Calculated properties

YMoPb in P4/nmm, in the YMoGe lattice
functional: DFT (r2SCAN)
remark: without LO-TO splitting
highest phonon wavenumber at q = 0 (without LO–TO splitting): 262 cm⁻¹

Na2InYIBr5 in P1
functional: PET-MAD-S 1.6 (machine-learned potential)
remark: without LO-TO splitting
highest phonon wavenumber at q = 0 (without LO–TO splitting): 185 cm⁻¹

BaSnV2O8 in P-3m1
functional: DFT (r2SCAN)
remark: doubtful
effective mass of electrons: 3.15 m₀

TiPtSi in F-43m
functional: DFT (r2SCAN)
atomic volume: 16.8 Å^3/atom

La3YO in Pm-3m
functional: BEEF-vdW
theoretical band-gap energy: 0.00 eV

MgMoO4 in C2/c
functional: LDA+U
theoretical smallest valence-to-conduction band gap at the same k-point: 3.241 eV
experimental value: MgMoO4 (C2/m): band gap 4.97 eV (single crystal, optical absorption edge)

Hf2CrIn in Cmmm
functional: LDA (VWN)
DOS within ~0.4 eV of E_F: 0.741 states/eV per atom

CoGe in Pnma, in the CoSi lattice
functional: DFT (r2SCAN)
DOS within ~0.4 eV of E_F: 0.312 states/eV per atom
electron spin polarization in an energy window around E_F: -10.63 %
frequency of the highest optical mode at Γ in the computed cell: 377.7 cm⁻¹
maximum spin magnetic moment on a single atom: 0.507 μB

PbCd5Se6 in C2/m
functional: DFT (r2SCAN)
effective mass of electrons: 0.22 m₀

PdSe in P42/mmc
functional: vdW-DF3-opt1
DOS within ~0.2 eV of E_F: 0.355 states/eV per atom
mean magnitude of the group velocity on the Fermi surface: 2.458 10⁵ m/s

Ga2Te5 in I4/m
functional: hybrid DFT (HSE06)
theoretical band-gap energy: 1.64 eV
experimental value: Ga2Te5 (I4/m): smallest direct gap 1.36 eV (film, optical absorption corrected for scattering)

Be5STe4 in Imm2
functional: DFT-PBEsol
remark: without LO-TO splitting
highest phonon wavenumber at q = 0 (without LO–TO splitting): 552 cm⁻¹

SnGe3S2Se2 in R3m
functional: PET-OMat-S (machine-learned potential)
incompressibility: 34 GPa

AgCuNiSnTe4 in I-4
functional: DFT-PBEsol
ΔH_f: -0.07 eV atom⁻¹

VFeSb in P63/mmc, +1.5% uniaxial strain along [1-100]
functional: MS-PBEl
remark: doubtful
electron spin polarization in an energy window around E_F: 20.38 %
maximum spin magnetic moment on a single atom: 1.108 μB

Zr2VB4 in Immm, under biaxial strain of +2.4% in the (001) plane, other dimensions fixed
functional: DFT (r2SCAN)
DOS within ~0.2 eV of E_F: 0.477 states/eV per atom
strain energy: 18.77 meV per atom
direction-averaged in-plane stress σ_ip (positive for tension): 10.70 GPa

4Ha-TaSe2, (0001) plane strained biaxially by -2%
functional: mBEEF
theoretical band-gap energy: 0.00 eV
experimental value: unstrained TaSe2 (phase not stated): band gap 0 eV (a metal, no gap)

TiSnPtSe6 in P3m1, +2.4% biaxial strain in the (0001) plane
functional: rev-vdW-DF2
DOS within ~0.2 eV of E_F: 0.302 states/eV per atom
strain energy: 10.83 meV per atom
direction-averaged in-plane stress σ_ip (positive for tension): 2.920 GPa

CaTlI3 in P21/m
functional: r2SCAN+rVV10
ΔH_f: -1.62 eV atom⁻¹

LaSc5N6 in P-3m1
functional: hybrid DFT (HSE06)
theoretical band-gap energy: 0.48 eV

Mg2SnSiN4 in I-42m, under uniaxial strain of -4.5% in the [100] direction
functional: DFT (r2SCAN)
remark: without LO-TO splitting
highest phonon wavenumber at q = 0 (without LO–TO splitting): 792 cm⁻¹

Pd2CuSn2 in P-3m1, in the Pd2AgSn2 lattice
functional: HISS+SOC
theoretical band-gap energy: 0.00 eV

Ti3ZnIn2 in P4/mmm
functional: HSE03
atomic volume: 17.8 Å^3/atom

WVGe2Si2 in Amm2
functional: DFT-PBEsol
ΔH_f: -0.29 eV atom⁻¹